First-principles data

Task: estimate the LDA result for BN (boron nitride) (P$\bar{6}$m2) (initially WC-type).
Answer: ΔE$_{f}$ 0.94 eV per atom
In experiments on BN (phase not stated), the formation enthalpy is -1.32 eV/atom (powder, 298 K, combustion calorimetry).

Task: estimate the PBE+D4 result for gamma-gallium selenide (R3m).
Answer: ΔE$_{f}$ -0.54 eV per atom
In the lab, GaSe (P-6m2) shows a formation enthalpy of -159 kJ/mol, or -0.824 eV/atom (298 K).

Q: What does PBE give for Fe3Ag (Pm-3m)?
A: The ΔE$_{f}$ is 0.34 eV per atom.

Q: What does r2SCAN give for HgMg$_{2}$O$_{4}$Sn (R3m) (remark: doubtful: it includes the strain energy of another functional's geometry)?
A: The ΔE$_{f}$ is -1.85 eV per atom.

Q: What does PBEsol give for CdHgS$_{4}$Zn$_{2}$ (P1) (P1 ordering, 58% unlike pairs)?
A: The ΔE$_{f}$ is -0.59 eV per atom.

Q: What does SevenNet-0 (machine-learned potential) give for Ga4NPAs2 (Pmm2) (remark: doubtful: it includes the strain energy of another functional's geometry)?
A: The ΔE$_{f}$ is 0.17 eV per atom.

Task: estimate the PBE result for Nb2MnCoSb2 (R3m).
Answer: ΔE$_{f}$ -0.32 eV per atom

Q: What does PBEsol give for Fe6CoNi (Amm2)?
A: The ΔE$_{f}$ is 0.02 eV per atom.